Simulation summary

We ran MS-PBEl on Sc2S (P-3m1, No. 164) and found that its atomic volume is 21 Å³ per atom.
We ran r2SCAN meta-GGA on Ag3PtLa2 (Pmm2, No. 25) and found that its atomic volume is 24 Å³ per atom.
We ran r²SCAN+SOC on Ga3AlAsSb2P (Pm) and found that its atomic volume is 25 Å³ per atom.
We ran HSE06 hybrid DFT on Y3C2 (C2/m, No. 12) and found that its atomic volume is 21 Å³ per atom.
When Rh2LaCa (Fm-3m, No. 225) is calculated with mBEEF, the atomic volume is 21 Å³ per atom.
We ran DFT (PBEsol) on B3Al4P3As4 (R3m, No. 160) and found that its atomic volume is 18 Å³ per atom.
When Cu2V3 (I4/mmm, No. 139) (under an applied pressure of 3 GPa) is calculated with r²SCAN+D3(BJ), the atomic volume is 12 Å³ per atom.
We ran PET-OMAD-S (machine-learned potential) on half-Heusler SnPdZr and found that its atomic volume is 21 Å³ per atom. As measured, it has a volume of 21.05 Å³/atom (diffraction).